Computed values

| formula | symmetry | case | method | V/N [Å^3/atom] | experiment |
|---|---|---|---|---|---|
| NiAs-type magnesium telluride | - | biaxially strained by +3% in the (0001) plane | PET-OMAD-S (machine-learned potential) | 26.8 | unstrained MgTe (P63mc): volume 33.00 Å³/atom (diffraction) |
| perfluoronaphthalene (C10F8) | - | - | r2SCAN+D3(BJ) | 12.0 | volume 11.76 Å³/atom (100 K, diffraction) |
| Ni5Co | No. 123 | biaxially strained by +1.5% in the (001) plane | DFT-r2SCAN | 10.7 | - |
| MgLa3Ru | Pm-3m | -0.5% biaxial strain in the (001) plane | PET-MAD-S 1.6 (machine-learned potential) | 33.6 | - |
| AlGa2As3 | No. 119 | biaxially strained by +2.4% in the (001) plane | MS2 | 23.3 | - |
| C4H12F4O2Se2Sn2 | No. 2 | at a pressure of 8 GPa | r2SCAN+D3(BJ)-ATM | 9.0 | - |
| AlFe4VSi2 | No. 160 | R3m configuration, 50% heteroatomic pairs | DFT-r2SCAN | 10.7 | - |
| Pt3NiZr4Ge4 | No. 6 | - | DFT-PBEsol | 16.4 | - |
| Y3Te2Se2 | No. 12 | - | DFT-r2SCAN | 29.8 | - |
| lonsdaleite silicon | - | - | DFT (LDA) | 19.6 | Si (Fd-3m): volume 20.02 Å³/atom (298 K, diffraction) |
| B19 AuTi | No. 51 | - | MACE-MPA-0 (machine-learned potential) | 17.0 | AuTi (Pm-3m): volume 17.23 Å³/atom (diffraction) |
| Ag2CaGeS4 | No. 121 | ε_[001] = -0.5%, uniaxial | PET-MAD-S 1.6 (machine-learned potential) | 21.6 | - |
| Sc2MgGeO6 | No. 146 | - | DFT-PBEsol | 10.6 | - |
| VKN2 | No. 227 | - | DFT-PBEsol | 17.2 | - |
| rocksalt gallium nitride | - | biaxially strained by +1.5% in the (110) plane | DFT-r2SCAN | 9.6 | unstrained GaN (P63mc): volume 11.52 Å³/atom (diffraction) |
| MoSe2 | R-3m | - | rev-vdW-DF2 | 20.1 | - |